Cr2F5 (space group #15) / r2SCAN+U / maximum local magnetic moment 3.06 μ_B / Js 0.00 T / energy change from FM to the most stable non-FM ordering -9 meV per magnetic atom; vs lab value: ordered moment = 2.66 μB (for Cr, 2 K, neutron powder diffraction)
LiCrTc2O6 (space group #146) / r2SCAN / maximum local magnetic moment 2.38 μ_B / Js 0.34 T / energy change from FM to the most stable non-FM ordering -113.3 meV per magnetic atom
Ba2CuO2I2 (space group #12) / r2SCAN+rVV10 / maximum local magnetic moment 0.46 μ_B / Js 0.00 T / energy change from FM to the most stable non-FM ordering -78.4 meV per magnetic atom
LiPdMoF6 (space group P42nm) / r2SCAN+U / maximum local magnetic moment 1.72 μ_B / Js 0.10 T / energy change from FM to the most stable non-FM ordering -60 meV per magnetic atom
Li2CoSnO4 (space group #119) / r2SCAN+U / maximum local magnetic moment 2.58 μ_B / Js 0.00 T / energy change from FM to the most stable non-FM ordering -49 meV per magnetic atom
Gd2NiO4 (space group I4/mmm) / PBE / maximum local magnetic moment 6.78 μ_B / Js 0.00 T / magnitude of the spin polarisation P at the Fermi energy 0.0 % / energy change from FM to the most stable non-FM ordering -12 meV per magnetic atom
ilmenite-type MgIrO3 / r2SCAN (remark: the magnetic order is undecided) / maximum local magnetic moment 0.52 μ_B / Js 0.22 T / magnitude of the spin polarisation P at the Fermi energy 100 % / energy change from FM to the most stable non-FM ordering 1 meV per magnetic atom
WBrCl2 (space group #63) / r2SCAN+U+rVV10 / maximum local magnetic moment 1.84 μ_B / Js 0.00 T
Li3Co5O10 (space group C2/c) / r2SCAN+U / maximum local magnetic moment 1.03 μ_B / Js 0.00 T / energy change from FM to the most stable non-FM ordering -14 meV per magnetic atom
Co2ZrPb (space group #225) / r2SCAN / maximum local magnetic moment 1.27 μ_B / Js 0.36 T / magnitude of the spin polarisation P at the Fermi energy 89 % / energy change from FM to the most stable non-FM ordering 109 meV per magnetic atom
MnWO3F3 (space group #1) / r2SCAN+U / maximum local magnetic moment 3.28 μ_B / Js 0.00 T / energy change from FM to the most stable non-FM ordering -2.2 meV per magnetic atom
MnFeB (space group Fmmm) / r2SCAN / maximum local magnetic moment 2.51 μ_B / Js 1.90 T / magnitude of the spin polarisation P at the Fermi energy 20 % / energy change from FM to the most stable non-FM ordering 37 meV per magnetic atom
Fe(SCN)2 (space group #12) / r2SCAN+rVV10 / maximum local magnetic moment 3.22 μ_B / Js 0.00 T / energy change from FM to the most stable non-FM ordering -14 meV per magnetic atom; vs lab value: ordered moment = 4.95 μB (for Fe, 10 K, neutron powder diffraction)
FePO4 (space group #63) / r2SCAN+U+rVV10 / maximum local magnetic moment 3.99 μ_B / Js 0.00 T / energy change from FM to the most stable non-FM ordering -23 meV per magnetic atom; vs lab value: FePO4 (Pnma): ordered moment = 4.15 μB (for Fe, at 2 K, by neutron diffraction, on a powder)
Cu2MnO4 (space group #74) / r2SCAN+U / maximum local magnetic moment 2.85 μ_B / Js 0.17 T / magnitude of the spin polarisation P at the Fermi energy 100 % / energy change from FM to the most stable non-FM ordering -98 meV per magnetic atom
NiFe4O8 (space group #12) / r2SCAN+U / maximum local magnetic moment 3.71 μ_B / Js 0.00 T / magnitude of the spin polarisation P at the Fermi energy 100 % / energy change from FM to the most stable non-FM ordering -163.1 meV per magnetic atom